First-principles data

Within LDA, α-diplatinum silicide (external pressure of 7.5 GPa) is found to have an electronic density of states near the Fermi level (within about 0.2 eV) of 0.245 states/eV per atom and a ⟨vF⟩ of 10.45 10⁵ m/s.
MgCdZnTe3 [P3m1] was studied in PET-OMAD-S (machine-learned potential), where its bulk modulus equals 40 GPa.
Within GGA-PBEsol, WSi2C3 [I-4m2] (remark: without LO-TO splitting) is found to have a highest-frequency Γ mode without LO–TO splitting of 787 cm^-1.
Within PBEsol+SOC, elemental silver (biaxial ε∥ = -1.5%, (001) plane) (remark: doubtful: the k-mesh, or the interpolation on it, may be too coarse) is found to have a strain energy per atom of 1.754 meV/atom and an average in-plane stress (tensile positive) of -1.403 GPa.
Within LDA, Al3NP2 [P3m1] is found to have an average volume per atom of 16.5 Å^3/atom.
In experiments on LiF (Fm-3m), the longitudinal speed of sound is 7.323 km/s (isotropic speed), the transverse speed of sound is 4.31 km/s and the Debye temperature is 740 K (0 K, calorimetric, low-temperature heat capacity). Within GGA-PBEsol, lithium fluoride is found to have an aggregate compressional wave velocity VP of 7.297 km/s, an isotropic aggregate VS of 4.422 km/s and a Debye characteristic temperature from elastic data of 726.3 K.
hexagonal palladium monotelluride (external pressure of 3 GPa) was studied in rev-vdW-DF2, where its electronic density of states near the Fermi level (within about 0.2 eV) equals 0.490 states/eV per atom and its ⟨vF⟩ equals 5.843 10⁵ m/s.
ordered Mg0.5Zn0.5Te [P-4m2] was studied in HSEsol (remark: doubtful: it includes the strain energy of another functional's geometry), where its mixing enthalpy with respect to F-43m ZnTe and F-43m MgTe equals 17.00 meV/atom.
In the lab, KI (rocksalt, Fm-3m) at ambient pressure shows a band gap of 6.3 eV (80 K, direct, Γ15(3/2)-Γ1 interband threshold, optical absorption). rock-salt potassium iodide (external pressure of 2 GPa) was studied in HSE06@PBE, where its calculated band-gap energy equals 5.24 eV.
In the lab, PbF2 (Fm-3m) shows a volume of 18.02 Å³/atom (diffraction). β-lead difluoride was studied in GGA-PBEsol, where its average volume per atom equals 17.0 Å^3/atom.
Within GGA-PBEsol, gold (biaxial ε∥ = +1%, (001) plane) is found to have a basal-plane ρλ of 8.360 10⁻¹⁶ Ω m², a ρλ product along [001] of 8.442 10⁻¹⁶ Ω m² and an average in-plane stress (tensile positive) of 0.191 GPa.
Experiment gives NaNbO3 (Pbcm) a band gap of 3.28 eV (approximate). NaNbO3 [R3c] was studied in GGA-PBE, where its calculated band-gap energy equals 2.84 eV.